Calculated properties

compound	symmetry	case	method	remark	result	experiment
intermetallic WPd3	No. 139	-	PBEsol	-	density of states within about 0.2 eV of the Fermi level 0.654 states/eV per atom; mean Fermi velocity 3.932 10⁵ m/s	-
magnesium mercury zinc telluride Mg2HgZnTe4	No. 25	with the lattice vectors of Cd2HgZnTe4	PBEsol	without LO-TO splitting	top optical phonon 257 cm⁻¹	-
KAg2PTe4	No. 121	-	HSE06	-	calculated smallest direct gap 0.936 eV; hole mass (harmonic mean over directions) 0.525 m_e	-
magnesium copper gallium sulfide MgCu2Ga2S5	No. 8	-	PET-OMat-S (machine-learned potential)	-	bulk modulus 70 GPa	-
V3Mo2Ru	P4/mmm	-	PET-OMAD-S (machine-learned potential)	-	elastic constant C44 59.45 GPa; Poisson's ratio (Hill average) 0.347; longitudinal speed of sound in a polycrystal 6.087 km/s; transverse speed of sound in a polycrystal 2.945 km/s; elastic Debye temperature 411.9 K	-
yttrium carbide Y3C	No. 166	-	r2SCAN	-	energy of formation -0.28 eV per atom	-
intermetallic Sc4Zr	No. 87	-	HSE06	-	density of states within about 0.2 eV of the Fermi level 0.957 states/eV per atom; shear modulus (Hill average) 29.55 GPa; Young's modulus (Hill average) 76.37 GPa; elastic constant C11 95.16 GPa; elastic constant C12 41.97 GPa; elastic constant C13 47.76 GPa	-
Hg2Zn2S3Te	P3m1	-	PBEsol	-	lowest optical phonon at the zone centre (negative if imaginary) 14.45 cm⁻¹	-
Ag2CdGeSe3Te	No. 8	biaxial ε∥ = +0.8%, (010) plane	HSEsol	-	calculated smallest direct gap 0.620 eV; energy relative to the unstrained cell 0.886 meV/atom; mean in-plane stress, positive in tension 0.661 GPa	-
K4SiGeP4	No. 23	-	r2SCAN	-	longest distance from Ge to its first shell of neighbours 2.347 Å	-
lead cadmium selenide PbCd5Se6	No. 146	-	PBEsol	-	elastic constant C13 36.54 GPa; elastic constant C33 43.60 GPa; elastic constant C44 10.47 GPa; Poisson's ratio (Hill average) 0.401; longitudinal speed of sound in a polycrystal 3.073 km/s; transverse speed of sound in a polycrystal 1.249 km/s	-
intermetallic TiNiIrSn	No. 119	with the lattice vectors of TiIrRhSn	r2SCAN	-	mean distance to the nearest neighbour 2.764 Å; mean distance from the Ni site to its 12 nearest neighbours 2.812 Å	-
lead tin arsenide PbSnAs2	No. 122	with the lattice vectors of CdSnAs2	PBEsol	-	lowest optical phonon at the zone centre (negative if imaginary) -63.98 cm⁻¹	-
zinc blende lead monosulfide	-	-	N12-SX	-	volume 36.0 Å³ per atom	PbS (Fm-3m): volume 25.86 Å³/atom (120 K, diffraction)
intermetallic LuPd2Sn	No. 225	-	PBEsol	-	energy of formation -0.90 eV per atom	-
gallium scandium aluminum nitride GaSc2AlN4	No. 8	-	MACE-MPA-0 (machine-learned potential)	-	bulk modulus 208 GPa	-
magnesium indium selenide	No. 111	-	PBEsol	-	shear modulus (Hill average) 16.19 GPa; Young's modulus (Hill average) 41.68 GPa; elastic constant C11 48.57 GPa; elastic constant C12 32.40 GPa; elastic constant C13 24.29 GPa	-
YTaN2O	No. 46	-	DSH+SOC	-	calculated smallest direct gap 2.524 eV	YTaN2O (alloy, Pnma): band gap 2.1 eV (diffuse reflectance)
Zr5C2N3	No. 187	-	PBEsol	-	volume 12.5 Å³ per atom	-
tin(IV) oxide	No. 12	-	vdW-DF-cx	-	volume 14.2 Å³ per atom	SnO2 (P42/mnm): volume 11.92 Å³/atom (diffraction)
InAlPAs	No. 25	-	r2SCAN	-	calculated smallest direct gap 1.573 eV	-
intermetallic TiRh4Zn2Al	No. 123	-	PET-OMat-S (machine-learned potential)	-	lowest optical phonon at the zone centre (negative if imaginary) 114.9 cm⁻¹	-
TaAgAl	I4mm	-	PET-OMat-S (machine-learned potential)	-	bulk modulus 132 GPa	-
Cs5HBr2F2	No. 12	-	SevenNet-l3i5 (machine-learned potential)	doubtful: the cell and its end members may not have kept one structure	energy of mixing from Cs5HF4 and Cs5HBr4 in the C2/m structure 27.13 meV/atom	-